[HSE03] NaCl-type neptunium nitride: maximum site-projected spin moment = 2.856 Bohr magnetons [observed: ordered moment = 1.4 μB (polycrystal, for Np)]